Q: What does DFT (PBEsol) give for Hg$_{3}$MgS$_{4}$ in P3m1, No. 156?
A: The bulk modulus K is 59 GPa.

Q: What does PBEsol+D3 give for AsCu$_{3}$S$_{4}$ in P-43m, No. 215 (under biaxial strain of +0.8% in the (001) plane)?
A: The density of states within about 0.2 eV of the Fermi energy is 0.286 states/eV per atom, the strain energy per atom is 0.556 meV per atom and the direction-averaged in-plane stress σ$_{ip}$ (positive for tension) is 0.675 GPa.

Q: What does DFT (PBEsol) give for S$_{2}$SeZn$_{3}$ in R3m, No. 160?
A: The atomic volume is 20.2 Å3/atom.

Q: What does PET-OMAD-S+D3(BJ) (machine-learned potential) give for FH$_{6}$NSi in R3m, No. 160?
A: The atomic volume is 9.8 Å3/atom.

Q: What does hybrid DFT (HSE06) give for As$_{2}$GaIn in P3m1, No. 156?
A: The calculated lowest direct band-gap energy E$_{dir}$ is 0.412 eV.
Experiment gives Ga0.5In0.5As (alloy, F-43m) a band gap of 0.72 eV (polycrystal, 300 K, direct, n = 5e16 to 2.5e18 cm-3, photoconductivity).

Task: estimate the TM result for AcCs$_{2}$LaS$_{3}$Se in Pm, No. 6 (remark: doubtful).
Answer: conduction-band effective mass 0.54 m_0

Q: What does hybrid DFT (HSE06) give for CaAg2Te2 in P-3m1?
A: The calculated electronic band gap is 1.79 eV.

Task: estimate the hybrid DFT (HSE06) result for AlAs$_{3}$Ga$_{2}$InSb in Cm, No. 8 (under biaxial strain of +1% in the (100) plane).
Answer: calculated lowest direct band-gap energy E$_{dir}$ 0.831 eV

Q: What does TPSS give for Cd$_{3}$MgTe$_{4}$ in P-43m, No. 215 (remark: doubtful: it includes the strain energy of another functional's geometry)?
A: The enthalpy of mixing ΔH$_{mix}$ from the F-43m end members CdTe and MgTe is 1.935 meV per atom.

Q: What does DFT (PBEsol) give for Cd$_{3}$PbS$_{4}$ in Cm, No. 8 (under biaxial strain of +3% in the (100) plane, other dimensions fixed)?
A: The minimum optical phonon frequency ω$_{min}$ at the Γ point (imaginary modes negative) is 32.73 cm-1.

Task: estimate the DFT (r2SCAN) result for Al$_{2}$BiSb in I-42d, No. 122.
Answer: density ρ 5.185 g/cm^3, average nearest-neighbour interatomic distance 2.698 angstrom, lattice parameter along the a axis 6.271 angstrom, c-axis length 12.53 angstrom and ⟨d⟩ from the Al site to its 4 NNs 2.715 angstrom

Q: What does DFT (r2SCAN) give for AgBaGaPd in R3m, No. 160?
A: The density of states within about 0.2 eV of the Fermi energy is 0.557 states/eV per atom and the mean carrier speed at the Fermi energy is 5.663 10⁵ m/s.

Q: What does HISS give for KRbCrH5 in Pmmm (remark: not the ground state)?
A: The atomic volume is 16.9 Å3/atom.

Task: estimate the optB86b-vdW result for Mg2LaZnHg in Cmcm (remark: doubtful: it includes the strain energy of another functional's geometry).
Answer: ΔE$_{f}$ -0.32 eV/atom

Q: What does hybrid DFT (HSE06) give for LiSe$_{2}$Y in I4$_{1}$/amd, No. 141 (same cell size and shape as LiYS$_{2}$)?
A: The average nearest-neighbour interatomic distance is 2.707 angstrom and the ⟨d⟩ from the Se site to its 6 NNs is 2.736 angstrom.

Task: estimate the SevenNet-0 (machine-learned potential) result for F$_{6}$NaRu in P312, No. 149.
Answer: C44 10.08 GPa, ν$_{H}$ 0.281, polycrystalline longitudinal elastic wave velocity v$_{l}$ 2.678 km s⁻¹, transverse wave speed c$_{T}$ in a polycrystalline solid 1.479 km s⁻¹ and Debye temperature derived from elastic moduli 196.2 K

Task: estimate the DFT (r2SCAN) result for Ge$_{4}$SiSn$_{3}$ in Cm, No. 8.
Answer: minimum optical phonon frequency ω$_{min}$ at the Γ point (imaginary modes negative) 38.81 cm-1

Q: What does LDA (VWN) give for 2H-copper aluminum dioxide (under 12 GPa)?
A: The calculated lowest direct band-gap energy E$_{dir}$ is 2.452 eV.

Task: estimate the TASK result for B$_{2}$NP in Pmn2$_{1}$, No. 31 ([100], [010] shear strain component = +1.8%).
Answer: calculated electronic band gap 0.34 eV

Q: What does HSEsol give for orthorhombic lanthanum orthotantalate?
A: The calculated electronic band gap is 4.97 eV.

Task: estimate the DFT (PBEsol) result for C$_{2}$SiZr in P6$_{3}$mc, No. 186.
Answer: ΔE$_{f}$ 0.02 eV/atom

Q: What does hybrid DFT (HSE06) give for D022 VNi3 in I4/mmm (+0.75% biaxial strain in the (001) plane)?
A: The atomic volume is 10.8 Å3/atom.
Measurements on unstrained VNi3 (I4/mmm) find a volume of 11.14 Å³/atom (diffraction).

Task: estimate the DFT (PBEsol) result for Al$_{2}$As$_{6}$GaIn$_{3}$ in Pmm2, No. 25.
Answer: polycrystalline longitudinal elastic wave velocity v$_{l}$ 4.612 km s⁻¹, transverse wave speed c$_{T}$ in a polycrystalline solid 2.548 km s⁻¹ and Debye temperature derived from elastic moduli 287.6 K

Task: estimate the HSEsol result for Au$_{2}$SbSe in Cm, No. 8.
Answer: calculated electronic band gap 0.00 eV